Q: What does GFN1-xTB (tight binding) give for the V_C^{0} defect in Ge5Si2C in P3m1, #156 (periodic cell with 32 atoms)?
A: The near-Fermi-level density of states (DOS, window half-width ≈ 0.4 eV) is 0.266 states/eV per atom.

Task: estimate the DFT (LDA) result for the (100) MnP-type nickel monogermanide surface (10.6 Å thick).
Answer: near-Fermi-level density of states (DOS, window half-width ≈ 0.2 eV) 0.462 states/eV per atom

Q: What does DFT-PBEsol give for LiAg in P6_3/mmc, #194 (remark: doubtful: it includes the strain energy of another functional's geometry)?
A: The E_form is -0.13 eV atom⁻¹.

Q: What does DFT-PBE give for the (11-20) surface of Co3Ge2 in P-6m2 (3.9 Å film)?
A: The avg. NN distance rNN is 2.415 Å, the distance between the top and bottom atomic planes of the slab is 2.415 Å and the smallest interatomic separation is 2.403 Å.

Task: estimate the DFT-PBE result for the (100) Pt2Mo-type VNi2 surface in Immm, #71 (5.0 Å thick).
Answer: theoretical energy band gap 0.00 eV

Task: estimate the revPBE result for a free-standing 2D crystal of Ta3Se5S.
Answer: theoretical energy band gap 0.00 eV

Q: What does GFN1-xTB (tight binding) give for Si3Ge2Sn in P3m1, #156?
A: The Voigt–Reuss–Hill shear modulus is 30.26 GPa, the aggregate Young's modulus Y (VRH) is 79.57 GPa, the single-crystal elastic constant C11 is 113.3 GPa, the single-crystal elastic constant C12 is 50.65 GPa, the single-crystal elastic constant C13 is 45.09 GPa and the single-crystal elastic constant C33 is 137.4 GPa.

Task: estimate the DFT-PBEsol result for a neutral Ca vacancy in EuGe2-type CaSi2 in P-3m1 (27-atom cell).
Answer: avg. 1NN radial relaxation around the defect (+ outward, − inward) -0.029 Å and displacement d_max of the most displaced host atom 0.038 Å

Task: estimate the DFT-PBEsol result for nickel in R-3m, #166 (ε_biaxial = +1.6%, strain plane (111)).
Answer: near-Fermi-level density of states (DOS, window half-width ≈ 0.4 eV) 1.589 states/eV per atom, spin polarization P close to the Fermi level -70.22 % and largest atomic spin magnetic moment 0.660 μ_B
In experiments on unstrained Ni (Fm-3m), the ordered moment is 0.6 μB (for Ni, reduced to saturation at 0 K).

Task: estimate the DFT-PBE result for Na7LiO4 in P-43m, #215.
Answer: electron effective mass 0.34 m_e

Task: estimate the DFT-r2SCAN result for the (100) TiNiGe2 surface in Pmn2_1, #31 (7.7 Å thick).
Answer: avg. NN distance rNN 2.456 Å, distance between the top and bottom atomic planes of the slab 6.126 Å and smallest interatomic separation 2.335 Å

Q: What does PBE0@PBE give for aluminum orthophosphate in P2_1, #4?
A: The theoretical minimum direct band gap is 8.067 eV.